Calculated properties

Formula, Space group, System, Method, Remark, Result, observed
AgAlS2, P3m1, -, derived from r2SCAN and from the RPA on the volume (on r2SCAN's orbitals), -, shrinkage by the RPA 0.3 %, -
Ba2MgC6O6N6, R-3, -, r2SCAN, -, volume 11.4 Å³ per atom, "volume = 11.37 Å³/atom (153 K, diffraction)"
2H-MoTe2, P63/mmc, "light: 520, lifetime: 1, gap: G0W0, bands: semilocal", "a photovoltaic cell's simulation (drift-diffusion, with G0W0's gap and AMSET on r2SCAN's bands)", -, cell efficiency under the laser at 520 nm 19.1 %; open-circuit voltage under the laser at 520 nm 0.60 V; short-circuit current per watt under the laser at 520 nm 419 mA/W; fill factor under the laser at 520 nm 76 %, -
Ti2TaMo2, I4/mmm, -, r2SCAN+rVV10, the magnetic order is undecided, largest atomic moment 0.32 μB; magnetisation 0.11 T; size of the spin polarisation at Fermi level 12 %; lead of parallel spins over the best other order 1 meV per magnetic atom, -